Compound	Space group	Case	Theory	Remark	Result	measured
L12 scandium trialuminide	-	-	r2SCAN meta-GGA	-	mean atomic volume 17.1 Å³ per atom	-
Cu3O4	P21/c, no. 14	-	r2SCAN meta-GGA	the magnetic order is undecided	net magnetization 0.11 μB/atom	-
MoZn2SiN4	P1, no. 1	-	r2SCAN meta-GGA	-	net magnetization 0.00 μB/atom	-
MoSnO5	P-1, no. 2	-	r²SCAN+rVV10	-	net magnetization 0.00 μB/atom	-
GaNi2Mn2As	P21/m, no. 11	-	r2SCAN meta-GGA	-	D_calc 7.54 g/cm3; formation energy with respect to competing phases 65 meV atom⁻¹; energy of cohesion 3.92 eV atom⁻¹; density of states at the Fermi level 0.47 per eV per atom	-
RuTa	P2/m, no. 10	-	revTPSS	-	D_calc 15.06 g/cm3; density of states at the Fermi level 0.34 per eV per atom	RuTa (L1_0, P4/mmm): density 14.83 g/cm³
CoPd5Bi4Se4	C2	-	r2SCAN meta-GGA	the magnetic order is undecided	net magnetization 0.00 μB/atom	-
GaPt	P213, no. 198	-	a Pourbaix diagram (r²SCAN, with tabulated energies of ions and oxides)	-	proportion of atoms other than O and H forming aqueous or gaseous species at 0.8 V and pH 1 50 %; volume of oxygen-bearing solid decomposition products relative to the original volume at 0.8 V and pH 1 0.0; Pourbaix decomposition energy at pH 1 and 0.8 V 1.44 eV atom⁻¹	-
PtCo2Nb	I4/mmm, no. 139	-	r2SCAN meta-GGA	-	enthalpy of formation -0.23 eV atom⁻¹	-
sodium manganate	Cmcm, no. 63	-	r²SCAN+U	-	calculated direct band gap 0.35 eV	-
Ge2SiO6	P42/mnm, no. 136	-	AFQMC on the volume (with the RPA's size correction)	-	equilibrium volume V0 from auxiliary-field QMC 8.79 Å³ per atom; ΔV/V (AFQMC − DFT) 0.1 %; B0 (AFQMC) 259 GPa	-
Co2MgCaN2	P-4m2, no. 115	double counting: following, bands: r2scan, kelvin: 600	r²SCAN+DMFT at 600 K, paramagnetic	-	DMFT-calculated electronic gap of the paramagnet 0.0 eV; largest long-time local moment (z component, paramagnetic DMFT) 0.74 Bohr magnetons; largest single-axis instantaneous local moment from dynamical mean-field theory 1.57 Bohr magnetons	-